Computed values

DFT-r2SCAN run on La2Cu3Al (P63/mmc), (10-10) surface, 4.8 Å film finished: mean NN distance = 2.645 Å, separation of the film's two opposite outermost atomic planes = 3.466 Å, separation of the closest pair of atoms = 2.407 Å
optB88-vdW run on dizirconium silicide (I4/mcm), Ru at the Si position, 1 of 8 replaced (remark: doubtful: it includes the strain energy of another functional's geometry) finished: substitution energy E_sub = 1.5 eV
PBEsol+DMFT run on huntite-type LaFe3B4O12, neutral B vacancy (site 2 of 2), supercell of 40 atoms (remark: not the ground state) finished: long-time d-shell moment in the paramagnet (maximum over sites) = 4.722 μ_B, largest unscreened (instantaneous) d-shell local moment = 4.747 μ_B
DFT-PBEsol run on IGZO (R3m), Se at the Ga position, 1 of 4 replaced finished: substitution energy E_sub = 5.3 eV
PET-OMat-S (machine-learned potential) run on Mg5Hf3 (P4/mmm) (remark: without LO-TO splitting) finished: highest optical phonon frequency at Γ = 236 1/cm
DFT-r2SCAN run on Zr2FePd9 (P4/mmm), Ta at the Zr position, 1 of 4 replaced finished: substitution energy E_sub = 1.4 eV
DFT-r2SCAN run on Ag3PSe4 (Pmn2_1) finished: V/N = 24 Å³/atom
DFT-HSE06 run on Cs2Hg3Sn2S8 (P-1) finished: ΔH_f = -0.6 eV/atom
DFT-PBEsol run on Nb4VMn5(110) slab (P4/mmm), film thickness 6.3 Å (remark: doubtful) finished: electronic DOS in a window of about ±0.2 eV centered on the Fermi energy = 1.015 states/eV per atom, spin polarisation in the vicinity of the Fermi level = -38.81 %, largest single-site spin moment (m_max) = 1.692 μ_B
DFT-HSE06 run on FePd2Se2 (Ibam) finished: theoretical band-gap energy = 0.0 eV
DFT-PBEsol run on iron vanadate (Pnc2), Ti at the Fe position, 1 of 4 replaced (remark: not the ground state) finished: substitution energy E_sub = -5.9 eV
DFT-r2SCAN run on Ti7Sn4 (R-3m) finished: lattice parameter a = 5.701 Å, lattice constant c = 22.20 Å, calculated density = 6.456 g/cm³, mean NN distance = 2.786 Å, separation of the closest pair of atoms = 2.698 Å
WC run on V5Ga3 (I-4m2), neutral H interstitial, V-rich environment, 32 atoms per supercell (remark: doubtful: it includes the strain energy of another functional's geometry) finished: defect formation enthalpy ΔH_f = 0.1 eV
TASK run on RbIn4I5 (I4/m) finished: average electron effective mass = 0.45 m_0
DFT-HSE06 run on SrBiF5(110) slab (C2/c), film thickness 8.4 Å finished: theoretical band-gap energy = 6.5 eV
r²SCAN+rVV10 run on cubic germanium telluride (Fm-3m) finished: bulk modulus B_0 = 53 GPa [experimental value: GeTe (R3m): bulk modulus 35 GPa (synchrotron powder XRD in a diamond anvil cell)]
DFT-r2SCAN run on Pd7WAl16 (P4/mmm), well-separated dopants finished: electronic DOS in a window of about ±0.4 eV centered on the Fermi energy = 0.389 states/eV per atom, pair interaction energy E_int (negative values indicate attraction) = -0.168 eV
DFT-r2SCAN run on SnGeSeTe (R3m), (010) surface, 8.3 Å film finished: IP = 4.8 eV
sX-LDA run on AuAgSn2 (P2_1/m) finished: theoretical band-gap energy = 0.0 eV
DFT-r2SCAN run on CaMg2Cu2(001) slab (C2/m), film thickness 10.0 Å finished: surface energy = 0.9 J/m²
BEEF-vdW run on Hf3Ge (P1), Ga substituting for Ge, 1 in 8 finished: electronic DOS in a window of about ±0.4 eV centered on the Fermi energy = 0.902 states/eV per atom
DFT-r2SCAN run on CuIn2AsSe2(100) slab (I-4m2), film thickness 4.2 Å finished: IP = 4.9 eV
HSE03 run on LaYP2 (P4/mmm), Gd at the Y position, 1 of 8 replaced finished: electronic DOS in a window of about ±0.4 eV centered on the Fermi energy = 0.070 states/eV per atom, spin polarisation in the vicinity of the Fermi level = 3.02 %, net spin magnetic moment per cell = 7.002 μ_B, largest single-site spin moment (m_max) = 7.069 μ_B
r²SCAN+SOC run on Ti2ZrMoC4 (R3m) finished: electronic DOS in a window of about ±0.4 eV centered on the Fermi energy = 0.266 states/eV per atom
DFT-HSE06 run on HfTeSe4, S substituting for Se (next to 2 Hf and 1 Te) in a sheet, 1 in 24 finished: IP = 6.0 eV
DFT-HSE06 run on Zn3SSeTe (Imm2) finished: lattice parameter a = 4.082 Å, lattice parameter b = 4.083 Å, lattice constant c = 17.19 Å, calculated density = 5.040 g/cm³, mean NN distance = 2.461 Å, separation of the closest pair of atoms = 2.398 Å
DFT-r2SCAN run on NaGeP (P6_3mc) finished: V/N = 22 Å³/atom
DFT-r2SCAN run on KSrBr3 (Cmcm), (100) surface, 8.8 Å film finished: E_vac − E_CBM = 2.3 eV
DFT-PBEsol run on AgCrTe2(10-10) slab (R-3m), film thickness 3.4 Å finished: electronic DOS in a window of about ±0.2 eV centered on the Fermi energy = 0.578 states/eV per atom, spin polarisation in the vicinity of the Fermi level = 75.42 %, largest single-site spin moment (m_max) = 3.333 μ_B
DFT-HSE06 run on marcasite-type ruthenium dinitride(100) slab, film thickness 4.1 Å (remark: doubtful: it includes the strain energy of another functional's geometry) finished: surface energy = 2.7 J/m²
PBEsol+DMFT run on CoNi2AgAl4 (P4/mmm) finished: long-time d-shell moment in the paramagnet (maximum over sites) = 0.332 μ_B, largest unscreened (instantaneous) d-shell local moment = 1.314 μ_B
DFT-PBEsol run on HfIr2Zn (Fm-3m), neutral Ir vacancy, 32 atoms per supercell, pure elements as reference finished: defect formation enthalpy ΔH_f = 1.7 eV